First-principles data

Mo4ZrHf (F-43m, No. 216), under 10 GPa by PET-MAD-S 1.6 (machine-learned potential) -> volume 17.0 Å³/atom
layered perovskite TiLaKO4, +0.8% biaxial strain parallel to (001) by r2SCAN -> volume 14.3 Å³/atom; vs measured: unstrained TiLaKO4 (P4/nmm): volume = 14.20 Å³/atom (298 K, diffraction)